Simulation summary

Q: What does PBEsol+SOC give for cubic ZrCo₅ intermetallic (F-43m, No. 216)?
A: The calculated band gap is 0.00 eV.

Q: What does r²SCAN give for tetragonal PdPt₃Zn₄ intermetallic (P4/mmm, No. 123) (in the PdAu₃Zn₄ lattice)?
A: The density of states within about 0.2 eV of the Fermi level is 0.443 states/eV per atom.

Task: estimate the sX-LDA result for hexagonal palladium monotelluride (+2.4% (10-10) biaxial strain).
Answer: density of states within about 0.2 eV of the Fermi level 0.408 states/eV per atom and mean Fermi velocity 7.033 10⁵ m/s

Q: What does GGA-PBEsol give for tetragonal V₄PdSi₅ (vanadium palladium silicide) (P4/mmm, No. 123)?
A: The density of states within about 0.2 eV of the Fermi level is 0.907 states/eV per atom.

Q: What does GGA-PBEsol give for orthorhombic CuAsTe (Pmn2₁, No. 31)?
A: The bulk modulus is 80 GPa.

Q: What does r²SCAN give for monoclinic ordered Si₀.₅Ge₂.₅Sb₄ (Cc, No. 9)?
A: The density is 5.174 g/cm³, the mean distance to the nearest neighbour is 2.658 Å, the lattice constant a is 11.20 Å, the lattice constant b is 19.52 Å, the lattice constant c is 8.018 Å and the β of the conventional cell is 90.36 °.

Task: estimate the r²SCAN result for Ba2MgIn3 (Cm) (at 1 GPa).
Answer: density of states within about 0.2 eV of the Fermi level 0.485 states/eV per atom

When Au2Nb3 (I4/mmm) at ambient pressure is measured, the volume is 17.34 Å³/atom (diffraction).
Q: What does r²SCAN give for Au2Nb3 (I4/mmm) (at 3 GPa)?
A: The volume is 17.6 Å³/atom.